## Hf2SnSe6 (P-3m1), +1.5% (0001) biaxial strain
r2SCAN+D3(BJ) results
lowest q = 0 optical phonon frequency ν_opt (minus sign if imaginary): 17.03 cm-1

## Mg4VO5 (I4/m)
PET-OMat-S (machine-learned potential) results
remark: not the ground state
lowest q = 0 optical phonon frequency ν_opt (minus sign if imaginary): 253.0 cm-1

## ordered Cs0.5K0.5CdAs (P4mm)
DFT (PBEsol) results
lowest q = 0 optical phonon frequency ν_opt (minus sign if imaginary): 53.70 cm-1
average lattice thermal conductivity at 300 K: 1.568 W/(m K)
lattice thermal conductivity κ⊥ (normal to c) at 300 K: 2.065 W/(m K)
κL along the c axis at 300 K: 0.575 W/(m K)
average lattice thermal conductivity of the isotopically pure crystal at 300 K: 1.572 W/(m K)

## MgLa2HfO6 (R3)
r2SCAN meta-GGA results
remark: doubtful
lowest q = 0 optical phonon frequency ν_opt (minus sign if imaginary): -41.74 cm-1
mean clamped-ion dielectric constant: 4.388
n∞ (orientational average): 2.095
optical anisotropy Δn (ne − no): -0.096

## Ba2IrH5 (I4mm)
N12-SX results
lowest q = 0 optical phonon frequency ν_opt (minus sign if imaginary): 89.75 cm-1

## Y6WO12 (R-3), ε_[0001] = +2.4%, uniaxial
r2SCAN meta-GGA results
lowest q = 0 optical phonon frequency ν_opt (minus sign if imaginary): 113.0 cm-1

## LaAuGa6 (P4/mmm)
PET-OMAD-S (machine-learned potential) results
lowest q = 0 optical phonon frequency ν_opt (minus sign if imaginary): 30.62 cm-1

## V2AlC (R-3m)
DFT (PBEsol) results
lowest q = 0 optical phonon frequency ν_opt (minus sign if imaginary): 177.0 cm-1
basal-plane ρe-ph at 300 K: 31.13 μΩ-cm
phonon-limited resistivity along the c axis at 300 K: 33.59 μΩ-cm
e-ph coupling constant: 0.432
electronic mean free path ℓ at 300 K: 4.039 nm
experiment: V2AlC (MAX phase): resistivity 25 μΩ cm (300 K, residual resistivity ratio 7.1); V2AlC (P63/mmc): resistivity 26 μΩ cm (295 K)